According to HISS, tetragonal Ir5Sn2 (P4/mmm) (remark: doubtful: it relaxed to a cell whose proportions differ from the given one's by over 8%) has a calculated band gap of 0.00 eV.
At the r²SCAN level, rhombohedral C6Ge3Si5 (R3m) shows an electronic density of states near the Fermi level (within about 0.4 eV) of 0.228 states/eV per atom.
According to GGA-PBEsol, tetragonal LaIr2Al2 (I4/mmm) has a formation energy of -0.77 eV per atom.
According to AM05, tetragonal RbCl2 (I4/mmm) ((110)-plane biaxial strain: +3%) has a volume per atom of 37.7 Å³/atom.
According to OFR2, hexagonal YRh2Zn3 (P6/mmm) has an electronic density of states near the Fermi level (within about 0.2 eV) of 0.585 states/eV per atom.
At the HSE level, trigonal Ca2YTe3 (P-3m1) shows an electronic density of states near the Fermi level (within about 0.2 eV) of 0.250 states/eV per atom, a polycrystalline shear modulus in the Voigt-Reuss-Hill approximation of 28.58 GPa, an isotropic Young's modulus in the Voigt–Reuss–Hill (VRH) scheme of 71.35 GPa, a C11 of 83.35 GPa, a C12 of 24.16 GPa and a C13 of 33.86 GPa.
At the GGA-PBEsol level, tetragonal FeCo4In5 (P4/mmm) (uniaxially strained by +1.6% along [110]) shows a calculated band gap of 0.00 eV.
At the vdW-DF-cx level, orthorhombic YSc3In2N6 (Amm2) (remark: doubtful: it includes the strain energy of another functional's geometry) shows a formation energy of -1.50 eV per atom.
At the GGA-PBEsol level, MgHg2Zn3Te6 (Pmm2) (at 3 GPa) shows a me* of 0.07 m₀.
At the Tersoff (force field) level, Si3Ge7 (I-4m2) (+1.6% uniaxial strain along [100]) shows a volume per atom of 22.0 Å³/atom.
According to DD-RSH-CAM, tetragonal MgCdS2 (P-4m2) (in the MgCdSe2 lattice) has a calculated band gap of 3.35 eV.
According to r2SCAN+D3(BJ), tetragonal Ba2IrO4 (I4/mmm) has a formation energy of -2.17 eV per atom.
According to GGA-PBEsol, trigonal AgCu8 (P-31m) has a volume per atom of 12.0 Å³/atom.
At the r²SCAN level, tetragonal Nb3MoRu2 (P4/mmm) (uniaxially strained by +1.5% along [001]) (remark: doubtful: the k-mesh, or the interpolation on it, may be too coarse) shows an electronic density of states near the Fermi level (within about 0.2 eV) of 0.724 states/eV per atom.
At the r2SCAN+rVV10 level, NbSn2S5Se (P3m1) (-0.75% uniaxial strain along [11-20]) shows an a of 3.590 angstrom, a unit cell dimension c of 17.97 angstrom, a D_calc of 4.739 g/cm^3, an average nearest-neighbor distance of 2.547 angstrom, a shortest center-to-vertex distance in the S coordination polyhedron of 2.504 angstrom and a longest S–X distance (X = first-shell neighbor) of 2.559 angstrom.
At the PET-OMat-S (machine-learned potential) level, monoclinic CrWP8 (C2) shows a K0 of 122 GPa.
According to HLE17, orthorhombic Ti3Pd3GeSi2 (Imm2) has a strong optical absorption onset E_onset at 10 μm⁻¹ of 1.151 eV, a reflectance R at λ = 589 nm of 55.40 %, an index of refraction at 589 nm of 3.781, an optical extinction coefficient at a wavelength of 589 nm of 3.325, an index of refraction at 193 nm of 1.044 and an optical extinction coefficient at a wavelength of 193 nm of 2.365.
At the HSE06+D3(BJ) level, monoclinic C20H8S2 (P2_1/c) (at 1.5 GPa) (remark: doubtful) shows a me* of 5.42 m₀.
According to HSEsol, tetragonal KMgAsO4 (I-4) has a me* of 0.49 m₀.
According to HSE06+D3, monoclinic C7H3F2As (P2_1/m) (at 4 GPa) (remark: doubtful) has a direction-averaged hole mass mh (harmonic mean) of 1.895 m₀.
According to r²SCAN, trigonal HfMnCrO6 (P312) (in the TiMnCrO6 lattice) has an average nearest-neighbor distance of 1.876 angstrom and a mean Hf-site bond distance (CN = 6) of 2.037 angstrom.
According to GGA-PBEsol, InAlPSb (R3m) has a volume per atom of 27.0 Å³/atom.
According to MACE-MPA-0 (machine-learned potential), rhombohedral CsScS2 (R-3m) (remark: without LO-TO splitting) has a highest Γ-point phonon frequency of 312 cm⁻¹.
According to GGA-PBEsol, tetragonal W4Mo3 (I4/mmm) (uniaxially strained by +2% along [110]) has a calculated band gap of 0.00 eV.
According to DFT-LDA, trigonal Mg2Pb2SSe3 (P3m1) has a me* of 0.62 m₀.
At the rev-vdW-DF2 level, trigonal TiMnTe4 (P-3m1) ((0001)-plane biaxial strain: -1.5%) shows an electronic density of states near the Fermi level (within about 0.2 eV) of 0.590 states/eV per atom, a spin polarisation near the Fermi level of -23.92 %, a maximum local spin moment of 2.685 μB, a magnetocrystalline anisotropy energy (positive for an easy axis) of 0.244 meV atom⁻¹, a MCA energy density (+ easy axis, − easy plane) of 1.540 MJ/m³ and a M_orb for the most magnetic atomic species of 0.069 μB.
At the GGA-PBEsol level, tetragonal K3NbO8 (I-42m) shows a volume per atom of 14.9 Å³/atom.
According to GGA-PBEsol, orthorhombic Mn5PtPdNi3 (Amm2) has an electronic density of states near the Fermi level (within about 0.2 eV) of 0.595 states/eV per atom, a spin polarisation near the Fermi level of -35.03 % and a maximum local spin moment of 3.709 μB.
According to TASK, monoclinic HfZrPtS3Se3 (Cm) has a direction-averaged hole mass mh (harmonic mean) of 0.562 m₀ and a median optical transition energy of 4.023 eV.
According to optB88-vdW, monoclinic LiLa2RuO6 (C2/m) ((001)-plane biaxial strain: -3.6%) has a maximum local spin moment of 1.866 μB. Experimentally, unstrained LiLa2RuO6 (P21/c) has an ordered moment of 2.2 μB (for Ru, give or take 0.2, by neutron diffraction).
At the rVV10 level, C2H8N6NiS2 (P21/c) (remark: doubtful) shows a direction-averaged hole mass mh (harmonic mean) of 4.892 m₀.
At the HSE12s level, rhombohedral Zr2WTi2C5 (R-3m) shows a calculated band gap of 0.00 eV.